Calculated properties

Formula  Space group  Functional  Result  lab value
KBr  Pm-3m  DD-RSH-CAM with spin-orbit coupling  theoretical excess of the least direct gap over the band gap by DD-RSH-CAM 0.17 eV  -
LaAuIn  P-62m, No. 189  r²SCAN  volume 25 Å³/atom  volume 24.79 Å³/atom (diffraction)
LaCrTeO6  P-31c  r2SCAN+rVV10  shear modulus 60 GPa; Young's modulus 158 GPa  -
Zn(IO3)2  P21, No. 4  r2SCAN+D4  net magnetic moment 0.0 μB/atom  -
CaThO3  R3c, No. 161  HSE  theoretical least direct gap 5.69 eV; density 6.66 g/cm³; energy above competing phases 124 meV/atom  CaThO3 (perovskite type): density 6.368 g/cm³ (X-ray cell volume)
Li8Ta2S9  P-1  r²SCAN  theoretical band gap 2.8 eV  -
Ba3CaMn3O9  P-6m2, No. 187  PBE+U  density 5.48 g/cm³  -
Hf2Fe3P  P63/mmc, No. 194  r²SCAN  formation energy -0.5 eV/atom  -